Calculated properties

Within DFT (PBEsol), Al5P4As in I-4m2 is found to have a second-order elastic constant C$_{13}$ of 63.84 GPa, a second-order elastic constant C$_{33}$ of 123.2 GPa, a second-order elastic constant C$_{44}$ of 57.71 GPa, an isotropic Poisson ratio (VRH) of 0.275, a Vickers hardness (empirical model) of 6.711 GPa and a longitudinal sound velocity v$_{l}$ (polycrystalline) of 7.353 km s⁻¹. Cs$_{2}$GeP$_{2}$ in Ibam, No. 72 (-2.4% biaxial strain parallel to (100)) was studied in HSEsol+SOC, where its softest optical mode frequency at q = 0 (negative if unstable) equals 42.54 cm-1. Within SevenNet-l3i5+D3(BJ) (machine-learned potential), BaCa$_{3}$Se$_{4}$ in Cmmm, No. 65 is found to have a mean atomic volume of 28 Å³ per atom. Within DFT (PBEsol), Cs$_{2}$KRbSe$_{2}$ in P$\bar{4}$m2, No. 115 (constrained to the Cs$_{2}$KRbTe$_{2}$ lattice) is found to have a softest optical mode frequency at q = 0 (negative if unstable) of 17.26 cm-1, a mean high-frequency relative permittivity of 3.419 and a long-wavelength refractive index n$_{∞}$ averaged over polarisation directions of 1.849. Within DFT (r2SCAN), Mg$_{3}$S$_{5}$Zn$_{2}$ in R3m, No. 160 is found to have a mean atomic volume of 21 Å³ per atom. ILaPt in P$\bar{3}$m1, No. 164 (+2.25% biaxial strain parallel to (0001)) was studied in HSE06+D3, where its a-axis length equals 4.495 Å, its length of lattice vector c equals 11.42 Å, its density ρ equals 7.661 g/cm³, its average nearest-neighbor distance equals 3.013 Å, its shortest center-to-vertex distance in the Pt coordination polyhedron equals 2.700 Å and its d$_{max}$ from Pt to its first coordination shell equals 3.006 Å. LaLiMgPd$_{2}$ in I$\bar{4}$m2, No. 119 (-0.8% uniaxial deformation along [100]) was studied in OFR2, where its DOS near E$_{F}$ (about ±0.2 eV) equals 0.481 states/eV per atom, its E$_{strained}$ − E$_{unstrained}$ equals 0.304 meV/atom and its uniaxial stress (+ tensile, − compressive) equals -0.430 GPa. Hg$_{2}$SSe$_{4}$Zn$_{3}$ in R3m, No. 160 (+1.2% biaxial strain parallel to (11$\bar{2}$0)) was studied in hybrid DFT (HSE06), where its calculated band gap equals 0.7 eV. As$_{2}$K$_{3}$Na$_{6}$P in Immm, No. 71 (+3% biaxial (010) strain at constant perpendicular cell length) was studied in PET-OMat-S (machine-learned potential), where its E$_{strained}$ − E$_{unstrained}$ equals 6.020 meV/atom and its mean in-plane stress (negative in compression) equals 1.193 GPa. NS in P2$_{1}$/c, No. 14 (at 6 GPa) was studied in PET-OMat-S+D3(BJ) (machine-learned potential), where its mean atomic volume equals 13 Å³ per atom. Within rev-vdW-DF2, BaSe$_{3}$Zr in Cmmm, No. 65 (constrained to the BaZrS$_{3}$ lattice) is found to have a DOS near E$_{F}$ (about ±0.2 eV) of 0.052 states/eV per atom. Al$_{4}$CdPdY$_{2}$ in Amm2, No. 38 was studied in DFT (PBEsol), where its DOS near E$_{F}$ (about ±0.2 eV) equals 0.385 states/eV per atom, its isotropic shear modulus μ (Hill approximation) equals 53.90 GPa, its Hill Young's modulus E$_{H}$ equals 135.1 GPa, its isotropic Poisson ratio (VRH) equals 0.253, its longitudinal sound velocity v$_{l}$ (polycrystalline) equals 5.480 km s⁻¹ and its polycrystalline shear wave velocity equals 3.152 km s⁻¹. BiMoSb in I4/mmm, No. 139 (+1% biaxial strain parallel to (001)) was studied in rVV10, where its mean atomic volume equals 27 Å³ per atom. Within PET-OMat-S (machine-learned potential), pyrite-type MgO$_{2}$ (-1% biaxial strain parallel to (001)) is found to have an E$_{strained}$ − E$_{unstrained}$ of 1.446 meV/atom and a mean in-plane stress (negative in compression) of -2.378 GPa. AuLa$_{2}$PtZn$_{4}$ in Amm2, No. 38 was studied in DFT (r2SCAN), where its ρ(300 K) equals 48 μΩ cm. Within hybrid DFT (HSE06), C$_{2}$Ge$_{7}$Sn in I$\bar{4}$m2, No. 119 is found to have a DOS near E$_{F}$ (about ±0.2 eV) of 0.157 states/eV per atom. Mn2Mo in I4/mmm was studied in PET-OMat-S (machine-learned potential), where its second-order elastic constant C$_{44}$ equals 60.23 GPa, its isotropic Poisson ratio (VRH) equals 0.351, its longitudinal sound velocity v$_{l}$ (polycrystalline) equals 5.196 km s⁻¹, its polycrystalline shear wave velocity equals 2.489 km s⁻¹ and its Debye temperature (elastic) equals 354.8 K. CaLa2InN in P4/mmm (on the lattice of SrLa2InN) was studied in BLYP, where its DOS near E$_{F}$ (about ±0.2 eV) equals 0.521 states/eV per atom. Within SG4, HgMg$_{2}$S$_{8}$Zn$_{5}$ in P3m1, No. 156 is found to have a ΔH$_{f}$ of -0.8 eV/atom. Within HSEsol, Zn2SSe in I-42d is found to have a calculated smallest valence-to-conduction band gap at the same k-point of 2.695 eV. Within PET-OMAD-S (machine-learned potential), ordered Rb₀.₅K₀.₅CdAs in C2/m is found to have a mean atomic volume of 30 Å³ per atom. Within DFT (PBEsol), BeHg$_{3}$STe$_{3}$ in R3m, No. 160 is found to have a longitudinal sound velocity v$_{l}$ (polycrystalline) of 3.014 km s⁻¹, a polycrystalline shear wave velocity of 1.446 km s⁻¹ and a Debye temperature (elastic) of 158.4 K. Within DFT (LDA), AgCoInPd in Pmmm, No. 47 (remark: doubtful: it relaxed to a cell whose proportions differ from the given one's by over 8%) is found to have a mean atomic volume of 15 Å³ per atom. Within DFT (r2SCAN), Al$_{2}$GaN$_{4}$Sc in P3m1, No. 156 (+0.5% uniaxial deformation along [0001]) is found to have an a-axis length of 3.211 Å, a length of lattice vector c of 10.44 Å, a density ρ of 4.003 g/cm³, an average nearest-neighbor distance of 1.933 Å, a shortest center-to-vertex distance in the Al coordination polyhedron of 1.901 Å and a d$_{max}$ from Al to its first coordination shell of 1.940 Å. Within vdW-DF-C09, SrLaAg2Ga2 in P-3m1 (remark: doubtful: it relaxed to a cell whose proportions differ from the given one's by over 8%) is found to have a DOS near E$_{F}$ (about ±0.2 eV) of 0.827 states/eV per atom. Au$_{3}$Ca$_{2}$Si in Pmm2, No. 25 (constrained to the Sr$_{2}$Au$_{3}$Si lattice) was studied in vdW-DF-cx, where its DOS near E$_{F}$ (about ±0.2 eV) equals 0.484 states/eV per atom. AgCd$_{2}$InS$_{2}$Se$_{2}$ in Fmm2, No. 42 (constrained to the NaCd$_{2}$InSe$_{2}$S$_{2}$ lattice) was studied in HSE12, where its calculated smallest valence-to-conduction band gap at the same k-point equals 1.660 eV. Within DFT (r2SCAN), CdHfSb in P4/nmm, No. 129 (constrained to the ZnHfSb lattice) is found to have a DOS near E$_{F}$ (about ±0.2 eV) of 0.354 states/eV per atom. AlGa$_{2}$Te$_{3}$ in C2/m, No. 12 (+2.4% axial strain along [010] at fixed cross-section) was studied in r2SCAN0, where its calculated smallest valence-to-conduction band gap at the same k-point equals 2.610 eV. Y4HfZrN6 in C2/m (-2.4% biaxial strain in the (001) plane) was studied in HSEsol+SOC, where its calculated band gap equals 0.0 eV. β-Lu$_{2}$O$_{7}$Si$_{2}$ (+3% biaxial strain parallel to (100)) was studied in hybrid DFT (HSE06), where its calculated smallest valence-to-conduction band gap at the same k-point equals 6.414 eV. In the lab, unstrained Lu2O7Si2 (C2/m) shows an optical gap of 7.15 eV (10 K, exciton peak in synchrotron VUV luminescence excitation). Within DFT (LDA), Al$_{3}$N$_{2}$P in Imm2, No. 44 (-0.8% biaxial strain parallel to (001)) is found to have a mean atomic volume of 13 Å³ per atom.